Simulation summary

We ran PBEsol+D3(BJ) on Ba2BiBr (R-3m) (remark: doubtful: it relaxed to a cell whose proportions differ from the given one's by over 8%) and found that its Voigt–Reuss–Hill shear modulus is 13.67 GPa, its VRH Young's modulus is 34.58 GPa, its elastic tensor component C11 is 63.38 GPa, its elastic tensor component C12 is 19.57 GPa and its elastic tensor component C13 is 26.51 GPa.
We ran r2SCAN on Ti2BiSb3 (Fmm2) (-0.5% biaxial strain in the (001) plane) and found that its maximum first-shell Bi–neighbour separation r_max is 2.962 Å and its ε_zz (z normal to the (001) plane) is 0.310 %.
When CClN (P4/nmm) is calculated with OFR2, the electron effective mass is 0.79 m0.
When MnCuCoAl (F-43m) is calculated with SevenNet-0 (machine-learned potential), the v_L (polycrystal) is 4.773 km s⁻¹, the polycrystalline transverse sound velocity is 2.032 km s⁻¹ and the Debye characteristic temperature from elastic data is 298.5 K.
When C16H22Br6F2As2Sn (P-1) is calculated with r²SCAN+D3(BJ), the electron effective mass is 1.81 m0.
We ran LDA on 2H-NbS2 (+2.25% biaxial strain in the (0001) plane, other dimensions held) and found that its mean density of states in a window of roughly ±0.2 eV centred on E_F is 0.999 states/eV per atom.
We ran rVV10 on Cu3Ag6In2 (C2/m) (remark: doubtful: it includes the strain energy of another functional's geometry) and found that its E_form is 0.07 eV atom⁻¹.
When GdAgO2 (P6_3/mmc) is calculated with HSEsol, the magnetic moment per atom is 1.75 μ_B/atom.
When Ru4CoPtAl6 (P4/mmm) is calculated with PET-OMat-S (machine-learned potential), the volume is 13.4 Å^3/atom.
We ran r2SCAN on Mg2Cd4Se2S3Te (Cm) (+1.8% shear strain between [100] and [010]) and found that its electron effective mass is 0.16 m0.
We ran MACE-MPA-0 (machine-learned potential) on Mg4La2NdPd4 (Immm) and found that its E_form is -0.65 eV atom⁻¹.
When Y2As (P4/nmm) is calculated with PBEsol, the incompressibility is 74 GPa.
When C12H36Br2P4Tc (I-42m) (at 1 GPa) is calculated with PBEsol, the mean density of states in a window of roughly ±0.4 eV centred on E_F is 0.060 states/eV per atom, the spin polarisation in the vicinity of the Fermi level is -70.76 % and the maximum spin magnetic moment on a single atom is 0.890 μB.
We ran BEEF-vdW on TaZnTl2 (P4/mmm) (remark: without LO-TO splitting) and found that its highest Γ-point phonon frequency is 146 cm⁻¹.
We ran v2-sregTM on Nb2TiMo (P4/mmm) (-0.5% uniaxial strain along [001]) and found that its mean density of states in a window of roughly ±0.2 eV centred on E_F is 1.346 states/eV per atom and its avg. Fermi velocity v_F is 3.830 10⁵ m/s.
When CaFeSb2 (P4/nmm) (at 3 GPa) is calculated with PBEsol, the volume is 21.5 Å^3/atom.
We ran PBEsol on TaNbO5 (Cm) (+3% shear strain between [001] and [010]) and found that its elastic strain energy is 0.984 meV/atom and its shear stress σ_s is 0.589 GPa.
When Mn2Cr3GaS8 (R-3m) is calculated with r2SCAN (remark: not the ground state), the magnetic moment per atom is 1.36 μ_B/atom.
When HgZnSSe (R3m) is calculated with PBEsol, the incompressibility is 62 GPa.
We ran RPA@PBEsol on Mn2FeCo (Imm2) (remark: doubtful: it includes the strain energy of another functional's geometry) and found that its E_form is 0.10 eV atom⁻¹.
We ran RPA@r²SCAN on ScAsS4 (I-4) (remark: doubtful: it includes the strain energy of another functional's geometry) and found that its E_form is -0.84 eV atom⁻¹.
As measured, UPd2Al3 (P6/mmm) has an ordered moment of 0.85 μB (hexagonal, for U). When UPd2Al3 (P6/mmm) is calculated with r2SCAN (remark: not the ground state), the elastic tensor component C13 is 72.94 GPa, the elastic tensor component C33 is 256.6 GPa, the elastic tensor component C44 is 74.29 GPa, the maximum spin magnetic moment on a single atom is 2.458 μB, the Poisson's ratio ν_H in the Hill approximation is 0.249 and the v_L (polycrystal) is 5.208 km s⁻¹.
We ran LDA+SOC on SnReS4 (C2/m) and found that its mean density of states in a window of roughly ±0.2 eV centred on E_F is 0.801 states/eV per atom, its maximum spin magnetic moment on a single atom is 0.238 μB and its maximum absolute local orbital moment is 0.015 μB.
We ran DSH+SOC on MgHg2Zn3Te6 (Pmm2) (at 1 GPa) and found that its calculated smallest direct gap is 1.471 eV.
When MoClI3 (P6_3mc) (on the lattice of HfClI3) is calculated with LDA, the calculated band-gap energy is 0.56 eV.
We ran PBEsol on ScU3Cu8Si8 (I4mm) (+4.5% biaxial strain in the (001) plane) and found that its calculated band-gap energy is 0.00 eV.
When N (P63/mmc) (+2% biaxial strain in the (0001) plane) is calculated with r²SCAN+D3(BJ), the elastic strain energy is -0.953 meV/atom and the average of the two in-plane principal stresses (tension taken as positive) is 0.139 GPa.
We ran HSE06+D3 on CS2 (Cmce) (at 0.5 GPa) and found that its calculated smallest direct gap is 4.024 eV and its harmonic average of the effective mass of holes over crystal directions is 1.299 m0.
When TaP (I4_1md) is calculated with MACE-MPA-0 (machine-learned potential), the volume is 15.5 Å^3/atom.
When Cs2GeBr4 (I4/mmm) is calculated with r2SCAN, the E_form is -1.56 eV atom⁻¹.
When Ba3Ca2Nb4O15 (P3m1) is calculated with DD-PBE0, the calculated band-gap energy is 4.39 eV.
Measurements on unstrained AgHgPS4 (Pc) find a band gap of 2.63 eV (optical band gap). When AgHgPS4 (I-4) (on the lattice of NaHgPS4) is calculated with r²SCAN+rVV10, the calculated smallest direct gap is 1.820 eV.